DFT results

Q: What does HSE03 give for the (100) surface plane of rutile (titanium(IV) oxide) (thickness t = 9.2 Å)?
A: The conduction band minimum below the vacuum level is 4.91 eV.
In experiments on TiO2 (rutile, P42/mnm), the electron affinity is 4 eV (single crystal, derived from Au barrier height, assuming effective mass 9 m0, Au Schottky barrier).

Q: What does GGA-PBEsol give for Na6ZnGa2 (C2/m)?
A: The formation energy is 0.01 eV atom⁻¹.

Q: What does vdW-DF-cx give for monoclinic ordered In2S2.5Se0.5 (100) (C2, #5) (thickness t = 9.7 Å)?
A: The conduction band minimum below the vacuum level is 5.12 eV.

Q: What does GGA-PBEsol give for V substituting for Si in TaSiC2 (P3m1) (1 in 9)?
A: The near-Fermi-level density of states (DOS, window half-width ≈ 0.4 eV) is 0.370 states/eV per atom.

Task: estimate the GGA-PBEsol result for the (110) surface of rutile GeO2 (P42/mnm) (12.5 Å film).
Answer: calculated energy band gap 1.52 eV
Experiment gives bulk GeO2 (rutile, P42/mnm) a band gap of 4.68 eV.

Task: estimate the vdW-DF-cx result for a nanosheet of rhombohedral SnBiSbTe4 (R3m, #160) (number of layers: 1).
Answer: calculated minimum direct band gap 0.927 eV

Q: What does GGA-PBE give for monoclinic ordered CdSe0.75S0.25 (Cm, #8)?
A: The a-axis lattice constant is 16.03 Å, the cell length b is 4.339 Å, the unit cell dimension c is 7.515 Å, the crystal density is 5.168 g/cc, the mean nearest-neighbor separation is 2.630 Å and the avg. distance from S to its 4 NNs is 2.597 Å.

Q: What does GGA-PBEsol give for a neutral O vacancy in Ba2ZrSnO6 (Fm-3m) (40-atom cell, from the pure elements)?
A: The formation energy is 4.73 eV.

Task: estimate the GGA-PBE result for a neutral Cu-on-Si antisite (Cu_Si) in tetragonal Cu2ZnSiSe4 (copper zinc silicon selenide) (I-4, #82) (32 atoms per supercell, pure elements as reference) (remark: doubtful: it includes the strain energy of another functional's geometry).
Answer: formation energy 1.11 eV

Task: estimate the r²SCAN result for ilmenite nickel titanium trioxide (remark: not the ground state).
Answer: average volume per atom 10.0 Å³/atom
When it is measured, the volume is 10.11 Å³/atom (diffraction).

Q: What does PET-OMat-S (machine-learned potential) give for a neutral Se-site vacancy (V_Se) (2-fold site) in orthorhombic CsFeSe2 (Immm, #71) (32 atoms per supercell, pure elements as reference)?
A: The formation energy is 1.77 eV.

Task: estimate the SevenNet-0 (machine-learned potential) result for N replacing O (N_O) (site 2 of 2) in rhombohedral Mg2TiGeO6 (R3, #146) (1 out of 24).
Answer: energy of substitution 4.79 eV

Task: estimate the PBE+D3(BJ) result for monoclinic ordered Ge0.5Si0.5O2 (P2_1, #4).
Answer: calculated energy band gap 4.47 eV

Q: What does GGA-PBEsol give for Ga substituting for Pt in FePtNi (P3m1) (25% Ga)?
A: The near-Fermi-level density of states (DOS, window half-width ≈ 0.4 eV) is 0.965 states/eV per atom, the spin polarization near the Fermi level is -42.87 %, the net spin magnetization integrated over the cell is 13.9 Bohr magnetons and the largest atomic spin magnetic moment is 2.692 Bohr magnetons.

Task: estimate the MACE-MPA-0+D3(BJ) (machine-learned potential) result for rhombohedral MgCaO2 (R-3m, #166).
Answer: formation energy -3.03 eV atom⁻¹

Task: estimate the LDA result for a neutral Te-site vacancy (V_Te) (site 3 of 6) in a sheet of BiSb3Te6 (20 atoms per supercell, pure elements as reference).
Answer: formation energy 1.81 eV

Task: estimate the LAK result for S substituting for P (next to 1 Al and 3 B) in Al3B2P5 (Cm) (1 in 15) (remark: doubtful).
Answer: net spin magnetization integrated over the cell 1 Bohr magnetons

Q: What does GGA-PBEsol give for orthorhombic ordered Ga0.25Al0.75Sb0.5As0.5 (Amm2, #38)?
A: The empirically predicted hardness HV is 5.095 GPa, the polycrystalline longitudinal elastic wave velocity vl is 4.931 km s⁻¹, the vt (polycrystal) is 2.782 km s⁻¹ and the Debye characteristic temperature from elastic data is 311.4 K.

Q: What does MS2 give for trigonal SnGe7Si4 (P3m1, #156)?
A: The formation energy is 0.09 eV atom⁻¹.

Q: What does PBE+D3(BJ) give for Cl replacing Se (Cl_Se) (site 1 of 6) in trigonal TiSnPtSe6 (P3m1, #156) (1 out of 24)?
A: The near-Fermi-level density of states (DOS, window half-width ≈ 0.4 eV) is 0.308 states/eV per atom.

Q: What does HSE06@PBE give for Au replacing Mg (Au_Mg) in rhombohedral MgInAlO4 (R3m, #160) (1 out of 4)?
A: The calculated gap between the highest occupied and lowest unoccupied levels is 1.626 eV, the net spin magnetization integrated over the cell is 1 Bohr magnetons and the largest atomic spin magnetic moment is 0.469 Bohr magnetons.

Task: estimate the r²SCAN result for trigonal ordered Cd0.25Zn0.75O (11-20) (P3m1, #156) (thickness t = 6.6 Å).
Answer: calculated energy band gap 1.48 eV
Experiment gives Cd0.25Zn0.75O (alloy, P63mc) a band gap of 2.46 eV (film, near-band-edge luminescence).

Q: What does HSE06@PBE give for monoclinic ordered InP0.75As0.25 (010) (Cm, #8) (thickness t = 8.4 Å)?
A: The conduction band minimum below the vacuum level is 3.70 eV.

Task: estimate the GGA-PBEsol result for a neutral W-on-vanadium antisite (W_V) (site 1 of 2) in orthorhombic NbWV2O8 (Cmm2, #35) (supercell size: 24 atoms).
Answer: near-Fermi-level density of states (DOS, window half-width ≈ 0.4 eV) 0.406 states/eV per atom, spin polarization near the Fermi level 7.91 %, net spin magnetization integrated over the cell 3.694 Bohr magnetons and largest atomic spin magnetic moment 1.497 Bohr magnetons